Computed values

[MS0] Zn4TeSSe2 (space group P2221), 2 + 2 superlattice: hole mass (harmonic mean over directions) = 0.292 m_e
[LDA] PdGa (space group Pm-3m, No. 221): volume = 14 Å³/atom; vs lab value: PdGa (P213): volume = 14.68 Å³/atom (295 K, diffraction)